Simulation summary

| Compound | Space group | Case | Functional | Remark | Average volume per atom [Å3/atom] | lab value |
|---|---|---|---|---|---|---|
| ScSi2TaO8 | I-4m2 | - | PBEsol | - | 10.3 | - |
| SnAgPdZr | F-43m | - | PET-MAD-S 1.6 (machine-learned potential) | - | 18.5 | - |
| Ti2YN3 | I4/mmm | pressure: 3 GPa | PBEsol | - | 10.9 | - |
| NbHf3C2N2 | P-6m2 | - | SevenNet-l3i5 (machine-learned potential) | - | 12.1 | - |
| D022 Pt3V | - | (100) plane strained biaxially by +3% | HSE06 | - | 15.0 | unstrained Pt3V (I4/mmm): volume 14.36 Å³/atom (diffraction) |
| In4BAs3Sb2 | R3m | - | PBEsol | - | 27.7 | - |
| AlCo2La | R-3m | - | PET-OMat-S (machine-learned potential) | - | 18.8 | - |
| zirconium germanate | Cmmm | (010) plane strained biaxially by -2.25% | TPSS | - | 11.0 | unstrained ZrGeO4 (I41/a): volume 10.41 Å³/atom (diffraction) |
| ilmenite-type magnesium metastannate | R-3 | - | r2SCAN | - | 11.3 | - |
| In3Ni3Rh3ScY2 | Imm2 | (010) plane strained biaxially by -0.5% | HSE12s | - | 16.8 | - |
| Bi2SrO6 | P-31m | - | HSE06 | - | 15.9 | volume 15.77 Å³/atom (diffraction) |
| Cd4HgSSe4 | R3m | - | PBEsol | - | 27.6 | - |
| SnNi | P6_3/mmc | - | SOGGA | - | 16.6 | volume 18.18 Å³/atom (diffraction) |
| Zn2HgSeTe2 | Imm2 | +0.5% uniaxial strain parallel to [010] | PBEsol | - | 28.1 | - |
| VCu2S4 | P-42m | (001) plane strained biaxially by +0.8% | r2SCAN+D3(BJ) | - | 20.4 | - |
| In6NP4As | R3 | - | GAM | - | 25.1 | - |
| AuSr2P | R-3m | - | rMS-RPBEl | - | 33.3 | - |
| Sn2Te2SeS | Pm | - | PBEsol | - | 27.5 | - |
| Sn2Ge4Se2TeS3 | Cm | - | HSE06 | doubtful: it relaxed to a cell whose proportions differ from the given one's by over 8% | 24.5 | - |
| nitratine (sodium nitrate) | - | - | MACE-MPA-0+D3(BJ) (machine-learned potential) | - | 12.6 | volume 12.48 Å³/atom (293 K, diffraction) |
| titanium | Ibam | - | GFN1-xTB (tight binding) | - | 18.8 | Ti (P63/mmc): volume 17.66 Å³/atom (diffraction) |
| AlZr4 | I4/m | - | r2SCAN-L | - | 21.6 | - |
| FePtIrTi | Pmmm | - | r2SCAN | doubtful | 14.2 | - |
| Sn3P4 | P-43m | - | MACE-MPA-0 (machine-learned potential) | - | 25.8 | - |
| FeLaF6 | Fm-3m | (110) plane strained biaxially by -0.8% | PET-OMat-S (machine-learned potential) | - | 19.6 | - |
| SnCaAu2S3Te | Cm | - | BEEF-vdW | - | 28.5 | - |
| AuMgBa | P-6m2 | - | BLYP | - | 33.1 | - |
| TiPS | P4/nmm | - | PBEsol | - | 14.3 | - |
| Sn3Ge2C | I-4m2 | - | HSE12s | - | 23.8 | - |
| Hf4Nb4ZnIn | Cmmm | - | MACE-MPA-0 (machine-learned potential) | - | 19.8 | - |
| antifluorite magnesium silicide | - | -1.2% uniaxial strain parallel to [001] | r2SCAN+rVV10 | - | 20.9 | unstrained Mg2Si (Fm-3m): volume 21.34 Å³/atom (diffraction) |
| Zn5MgO6 | P-3m1 | pressure: 3 GPa | PBEsol | - | 9.5 | - |